Calculated properties

Compound  Space group  System  Functional  Remark  Result  experiment
CuPO2H2  C2/m  -  PBE+D3(BJ)  -  hole effective mass (harmonic mean over directions) 4.149 m_0  -
LiAuTaCl6  R3  -1% uniaxial strain along [1-100]  rev-vdW-DF2  -  unit-cell parameter c 17.45 Å; ρ 4.797 g/cm^3; mean NN distance 2.424 Å; minimum first-shell distance around Au 2.479 Å; first-shell Au bond distance (max.) 2.506 Å; ⟨ε_⊥⟩ 0.355 %  -
SnCSi6  R3m  -  LDA  -  atomic volume 18 Å³/atom  -
MnNbC  Pnc2  +3.6% strain along [001], no Poisson relaxation  PBEsol  -  magnetization M 0.6 μ_B/atom  -
SnZnLa  Ima2  -  PET-MAD-S 1.6 (machine-learned potential)  doubtful: it relaxed to a cell whose proportions differ from the given one's by over 8%  atomic volume 26 Å³/atom  -
NiBaSe2  R-3m  -  PBEsol  -  heat of formation -0.8 eV per atom  -
ordered Ba0.5Sr0.5RuO3  Amm2  -0.5% uniaxial strain parallel to [001]  PBEsol  -  mean density of states in a window of roughly ±0.2 eV centred on E_F 0.639 states/eV per atom; E_strain 0.175 meV atom⁻¹; longitudinal stress in uniaxial tension (+) or compression (−) -0.784 GPa  -
VCa2OF6  Cc  -  PBE+U  -  magnetization M 0.1 μ_B/atom  -
MnPS3  -  nanosheet, fixed MnPSe3 cell  LDA  -  magnetization M 1.0 μ_B/atom  -
Al3Ti2C4  P63/mmc  -  r2SCAN  -  atomic volume 11 Å³/atom  -
AlLiO2  I41/amd  -  PBEsol  -  static dielectric constant 14  -
Mn2YO4  I41/a  -  r2SCAN+rVV10  not the ground state; doubtful: it includes the strain energy of another functional's geometry  heat of formation -2.8 eV per atom  -
ordered InAs0.75Sb0.25  Pmm2  -  PBE  -  heat of formation -0.2 eV per atom  -
Ru3Si  Fm-3m  on the lattice of Fe3Si  PBEsol  doubtful  mean density of states in a window of roughly ±0.2 eV centred on E_F 1.284 states/eV per atom  -
SnInCu2Au2  I4mm  shear strain of +3.38% between the [110] and [001] directions  PBEsol  -  mean density of states in a window of roughly ±0.2 eV centred on E_F 0.297 states/eV per atom; E_strain 2.404 meV atom⁻¹; shear stress component 1.250 GPa  -
CuBS2  I-42d  +2.4% biaxial (001) strain at constant perpendicular cell length  PET-OMAD-S (machine-learned potential)  -  E_strain 12.89 meV atom⁻¹; avg. in-plane stress (+ = tension) 5.916 GPa  -
gray As  -  -2.4% uniaxial strain parallel to [1-100]  PBE+D4  -  E_strain 4.054 meV atom⁻¹; longitudinal stress in uniaxial tension (+) or compression (−) -2.690 GPa  -
ordered HfSe1.25Te0.75  Cm  Cm ordering, 46% unlike pairs  PBE+D3(BJ)  -  ρ 7.870 g/cm^3; mean NN distance 2.710 Å; cell parameter a 26.19 Å; unit cell dimension b 3.780 Å; unit-cell parameter c 6.538 Å; conventional-cell β 103.5 °  -
TiAlCN  P4/mmm  -  PET-OMat-S (machine-learned potential)  -  C44 141.9 GPa; Poisson's ratio ν_H in the Hill approximation 0.253; longitudinal wave speed c_L in a polycrystal 10.01 km/s; transverse sound velocity v_t of the polycrystalline aggregate 5.756 km/s; θ_D^el 895.5 K  -
BiSbO4  P-4m2  -  optB88-vdW  doubtful  mean density of states in a window of roughly ±0.2 eV centred on E_F 0.382 states/eV per atom  -
fluorite-type SnO2  -  -  PBE  -  atomic volume 12 Å³/atom  SnO2 (P42/mnm): volume 11.92 Å³/atom (diffraction)
SnSiAs2  P3m1  -  LDA  -  atomic volume 25 Å³/atom  -
AgMo  Cmmm  shear strain of +1.5% between the [010] and [100] directions  PET-MAD-S 1.6 (machine-learned potential)  -  frequency of the lowest Γ-point optical mode (negative values denote imaginary frequencies) 57.72 cm⁻¹  -
ReMo3S6Se2  P3m1  -  PBE+D3(BJ)  -  cell parameter a 3.189 Å; unit-cell parameter c 24.21 Å; ρ 6.417 g/cm^3; mean NN distance 2.419 Å  -
Al4NiRu  I4/mmm  (001) biaxial strain, ε = -1%  PBE  -  mean density of states in a window of roughly ±0.2 eV centred on E_F 0.446 states/eV per atom  -
HfTi2SrO6  R32  -  AM05  -  mean density of states in a window of roughly ±0.2 eV centred on E_F 0.434 states/eV per atom; spin polarisation in the vicinity of the Fermi level 39.79 %; largest atomic spin magnetic moment 0.599 μB  -
Nb2N  P-3m1  -  LDA  -  mean density of states in a window of roughly ±0.2 eV centred on E_F 0.373 states/eV per atom; mean Fermi speed 6.343 10⁵ m/s  -
Rb2Cr2O7  C2/c  -  LDA  -  cell parameter a 12.92 Å; unit cell dimension b 7.317 Å; unit-cell parameter c 7.477 Å; ρ 3.637 g/cm^3; mean NN distance 1.837 Å; conventional-cell β 91.81 °  a = 13.33, b = 7.55, c = 7.73 Å (X-ray diffraction, on the paper's own axes); Rb2Cr2O7 (triclinic, P-1): density 3.125 g/cm³
GeSSe  P3m1  -  LDA  -  atomic volume 20 Å³/atom  -
WLa2S6  R-3  at 3 GPa  PET-OMAD-S (machine-learned potential)  -  atomic volume 21 Å³/atom  -
CuCo2S4  Fd-3m  -  PBEsol  without LO-TO splitting  top zone-centre optical mode 414 cm⁻¹  -
MoW2Te2SSe3  -  nanosheet  PBEsol  -  m_e* 0.53 m_0  -